First-principles data

Task: estimate the DFT-r2SCAN result for Co<sub>4</sub>W<sub>2</sub>K<sub>3</sub>As<sub>6</sub> (I-4m2).
Answer: magnetic moment 0.00 μB/atom

Task: estimate the r²SCAN+rVV10 result for γ-Ag<sub>3</sub>SI.
Answer: enthalpy of formation -0.15 eV/atom

Q: What does ΔSCF r²SCAN with transition dipole from the orbitals give for OV⁰ in 3C-SiC at (+1, +1, −1)% strain?
A: The radiative lifetime is 34.0 ns.

Task: estimate the DFT-HSE06 result for ZnTlCl<sub>3</sub> (Pnma).
Answer: theoretical E<sub>g</sub> 3.66 eV

Task: estimate the DFT-r2SCAN result for AgBaGe (P6<sub>3</sub>/mmc).
Answer: enthalpy of formation -0.45 eV/atom

Task: estimate the r²SCAN+D4 result for Li2P2S6 (C2/m).
Answer: enthalpy of formation -0.68 eV/atom

Task: estimate the rev-vdW-DF2 result for Cd<sub>2</sub>SrBr<sub>6</sub> (Pbcn).
Answer: volume per atom 30.1 Å3/atom

Q: What does DFT-r2SCAN give for AlK<sub>5</sub>S<sub>4</sub> (I222)?
A: The volume per atom is 31.8 Å3/atom.

Q: What does DFT-HSE06 give for BaKAs (F-43m)?
A: The theoretical E<sub>g</sub> is 1.58 eV.

Q: What does DFT-r2SCAN give for Al<sub>2</sub>USi<sub>2</sub> (Cmmm)?
A: The volume per atom is 17.6 Å3/atom.

Task: estimate the DFT-r2SCAN result for GaZn<sub>2</sub>LiO<sub>4</sub> (I-42m).
Answer: magnetic moment 0.00 μB/atom

Task: estimate the vdW-DF3-opt2 result for PbGeO<sub>3</sub> (R-3).
Answer: enthalpy of formation -1.61 eV/atom

Task: estimate the DFT-r2SCAN result for Si: silicon with 2 Sb added and 1 Si removed, in charge state +1, structure 4a9604.
Answer: net change in energy since the start -0.41 eV

Q: What does r²SCAN+rVV10 give for cubic ZrBaO<sub>3</sub> (Pm-3m)?
A: The crystallographic density D<sub>x</sub> is 6.23 g cm⁻³, the decomposition energy (negative if stable) is -54 meV per atom and the atomization energy per atom is 7.02 eV/atom.
As measured, ZrBaO3 (Pm-3m) has a density of 6.26 g/cm³ (cubic, theoretical (X-ray) density).

Q: What does r²SCAN+rVV10 give for HfGeS<sub>4</sub> (C2/m)?
A: The volume per atom is 23.2 Å3/atom.

Task: estimate the r²SCAN+rVV10 result for the BiPa<sub>3</sub> (0 0 1) surface (I4/mmm).
Answer: surface energy γ 1.59 J/m2

Q: What does r²SCAN+rVV10 give for Na2PbF6 (R-3)?
A: The magnetic moment is 0.00 μB/atom.

Task: estimate the DFT-r2SCAN result for LaTaO4 (Cmc21).
Answer: magnetic moment 0.00 μB/atom

Task: estimate the DFT code (r²SCAN) result for SnS grown in a hydrogen ambient (10^−2 bar, 300 °C, anion share 1) with Tl at a doping level of 10^18.5 cm⁻³ and given a post-growth anneal at 250 °C (remark: hydrogen from H2 or its compound with the anion, whichever gives it the lower chemical potential; in holes, at the solubility limit).
Answer: log₁₀(doping limit/cm⁻³) 19.92

Task: estimate the HSE06+D3 result for chalcopyrite ZnSiP<sub>2</sub>.
Answer: enthalpy of formation -0.38 eV/atom
As measured, it has a formation enthalpy of -123.9 kJ/mol.

Task: estimate the r²SCAN+rVV10 result for Bi<sub>2</sub>CaO<sub>6</sub> (P-31m).
Answer: crystallographic density D<sub>x</sub> 7.05 g cm⁻³, decomposition energy (negative if stable) 35 meV per atom and atomization energy per atom 4.25 eV/atom

Q: What does r²SCAN+rVV10 give for HfPbF<sub>8</sub> (Cmmm)?
A: The volume per atom is 13.5 Å3/atom.

Q: What does DFT-PBEsol give for (2/3 CH<sub>3</sub> + 1/3 SiH<sub>3</sub>)/Ge(111) (ε = +0.5%) (remark: counted from the hydrogen-terminated face)?
A: The induced surface stress Δσ<sub>s</sub> is -0.227 N/m.

Task: estimate the DFT-HSE06 result for BiSeBr (Pnma).
Answer: theoretical direct gap E<sub>g</sub>^dir 2.37 eV
Experimentally, BiSeBr (Pnma) has a smallest direct gap of 1.54 eV (film, room-temperature photoluminescence peak).

Q: What does DFT-HSE06 give for OsBaO<sub>5</sub> (Cm)?
A: The theoretical E<sub>g</sub> is 2.69 eV.

Q: What does DFT-PBE give for the RhBaLi (11-20) surface (P6<sub>3</sub>/mmc)?
A: The surface energy γ is 0.29 J/m2.

Q: What does r²SCAN+D4 give for the BiLaO<sub>3</sub> (0 0 1) surface (P4/nmm)?
A: The surface energy γ is 0.19 J/m2.

Q: What does r²SCAN+rVV10 give for the TlOs<sub>2</sub>P<sub>2</sub> (0 0 1) surface (I4/mmm) (alternative termination)?
A: The surface energy γ is 0.39 J/m2.

Task: estimate the VASP (PBEsol with hybrid band edges) result for ZnTe, doped with 10^19.1 cm⁻³ P, grown at 1000 °C with anion share 0.2.
Answer: decimal logarithm of the hole number density per cubic centimetre 19.08, acceptor energy level 0.0447 eV and supersaturation of the dopant -0.152 eV

Q: What does DFT-r2SCAN give for AlLi<sub>3</sub>Se<sub>3</sub> (P3m1)?
A: The crystallographic density D<sub>x</sub> is 3.15 g cm⁻³, the decomposition energy (negative if stable) is 90 meV per atom and the atomization energy per atom is 3.52 eV/atom.

Task: estimate the r²SCAN+rVV10 result for SnRbBr<sub>3</sub> (Pna2<sub>1</sub>).
Answer: crystallographic density D<sub>x</sub> 4.10 g cm⁻³, decomposition energy (negative if stable) 23 meV per atom and atomization energy per atom 3.06 eV/atom

Task: estimate the DFT-r2SCAN result for Mg<sub>3</sub>Sc (P6<sub>3</sub>/mmc).
Answer: theoretical E<sub>g</sub> 0.00 eV